compound, symmetry, theory, bulk modulus [GPa], expt.
CdCl6Cs2Sr, Fm-3m, hybrid DFT (HSE06), 27, -
MgRh2W, P4/mmm, PET-OMAD-S (machine-learned potential), 172, -
S4Se2TeZn7, Cm, SevenNet-l3i5 (machine-learned potential), 62, -
AuMg2Zn3, R-3m, MACE-MPA-0 (machine-learned potential), 73, -
CuGeTi2, P4/mmm, HSE12s, 138, -
CuIn3Ni, P3m1, PET-OMat-S (machine-learned potential), 75, -
BaO3Sn, Cmcm, PET-OMAD-S (machine-learned potential), 124, "BaO3Sn (cubic perovskite, Pm-3m): bulk modulus 176 GPa (powder, 300 K, high-pressure synchrotron x-ray diffraction)"
O5S3Sc4, Cm, SevenNet-0 (machine-learned potential), 61, -